Simulation summary

trigonal TaTiSiC3 (space group #156) by optB88-vdW => density of electronic states g(E) within roughly 0.2 eV on either side of the Fermi level 0.374 states/eV per atom
monoclinic Ca2Cd3Se4Te (space group #8) by SevenNet-l3i5 (machine-learned potential) => shear modulus (VRH average) 21.71 GPa, aggregate Young's modulus Y (VRH) 57.13 GPa, maximum zone-centre vibrational frequency of the computational cell 180.4 cm⁻¹, Voigt-Reuss-Hill Poisson ratio ν_VRH 0.316, aggregate compressional wave velocity V_P 3.836 km/s, transverse elastic wave velocity in the polycrystal 1.991 km/s
trigonal InAl3N2As2 (space group #156), at 5 gigapascals by r²SCAN => volume change -4.355 %
rhombohedral Ta5Mo2 (space group #166) by GGA-PBEsol => density of electronic states g(E) within roughly 0.2 eV on either side of the Fermi level 0.956 states/eV per atom, shear modulus (VRH average) 70.65 GPa, aggregate Young's modulus Y (VRH) 192.0 GPa, stiffness matrix element C11 312.1 GPa, stiffness matrix element C12 187.2 GPa, stiffness matrix element C13 170.9 GPa
tetragonal ZrAl2Si (space group #119) by TPSS => heat of formation -0.49 eV/atom
tetragonal Hf2Ni2GaSb (space group #122) by PBEsol+U (remark: doubtful: the gap is so narrow that the bands may be crossed or inverted) => computed energy gap 0.02 eV
Mn2W (space group I4/mmm) by r²SCAN => total magnetic moment per atom 1.60 Bohr magnetons per atom
trigonal Zr3S2Se4 (space group #164), -1% isotropic strain within the (0001) plane by r2SCAN+rVV10 => computed energy gap 0.42 eV
tetragonal Al5As4Sb (space group #119) by PET-OMat-S (machine-learned potential) => stiffness matrix element C44 46.50 GPa, Voigt-Reuss-Hill Poisson ratio ν_VRH 0.257, empirically estimated Vickers hardness 5.526 GPa, aggregate compressional wave velocity V_P 5.483 km/s, transverse elastic wave velocity in the polycrystal 3.135 km/s, Debye temperature from elastic wave velocities 355.6 K
Cd2STe (space group P-4m2), +1.2% uniaxial strain along [100] by PBEsol on HSE06 bands + spin-orbit coupling => directionally averaged electron mobility at 300 K 646.9 cm²/(V s), μ_n (∥ stress, 300 K) 642.5 cm²/(V s), average μ_e perpendicular to the stress direction at T = 300 K 649.0 cm²/(V s), hole mobility μ_h at 300 K (averaged over directions) 92.35 cm²/(V s), 300 K mobility of holes in the loading direction 90.42 cm²/(V s), average hole mobility perpendicular to the stress at 300 K 93.31 cm²/(V s)
Cu5Al3 (space group Cmmm) by r²SCAN => mean atomic volume 12.5 A^3/atom
Ce2O2Se (space group P-3m1), on the lattice of Yb2O2Se by GGA-PBEsol => lowest optical-branch frequency at the BZ center (negative for an imaginary mode) 122.9 cm⁻¹
trigonal La4Y2O9 (space group #164) by HSE => a 3.834 angstrom, length of lattice vector c 18.13 angstrom, density ρ 6.314 g/cm³, mean nearest-neighbor separation 2.362 angstrom
monoclinic Mo2SSe2Te (space group #6), -1% isotropic strain within the (001) plane by LDA => E_strained − E_unstrained 2.930 meV atom⁻¹, average in-plane normal stress (+ tensile, − compressive) -2.274 GPa
tetragonal TaCoGe (space group #129) by r2SCAN+rVV10 => mean atomic volume 13.8 A^3/atom
Ba2MgP2 (space group Cmc21) by r²SCAN => lowest optical-branch frequency at the BZ center (negative for an imaginary mode) 60.39 cm⁻¹, Tr(κ_L)/3 at 300 K 2.515 W/(m·K), direction-averaged lattice contribution to the thermal conductivity at 300 K with every element isotopically pure 2.536 W/(m·K)
triclinic SrGaB2S5O (space group #1) by r²SCAN => mean atomic volume 19.1 A^3/atom
BaPdGeSi2 (space group I4mm) by PET-OMAD-S (machine-learned potential) => mean atomic volume 20.0 A^3/atom
monoclinic Mg6S5Te (space group #8) by r²SCAN => electron effective mass 0.28 mₑ
tetragonal TaNi3Al2 (space group #123) by GGA-PBEsol (remark: without LO-TO splitting) => top zone-centre optical mode 346 cm⁻¹
cubic CsK2Bi (space group #225) by LDA => mean atomic volume 38.0 A^3/atom
orthorhombic Cd3STe2 (space group #44), -3% isotropic strain within the (001) plane by HSE => computed smallest direct gap 1.292 eV, E_strained − E_unstrained 8.448 meV atom⁻¹, average in-plane normal stress (+ tensile, − compressive) -1.456 GPa
hexagonal CoCu2 (space group #189) by EAM (force field) => mean atomic volume 11.9 A^3/atom
beta-tungsten monoboride (space group #63), uniaxially strained by +1% along [001] by optB88-vdW => mean atomic volume 10.6 A^3/atom; vs measured: unstrained WB (I41/amd): volume 10.27 Å³/atom (diffraction)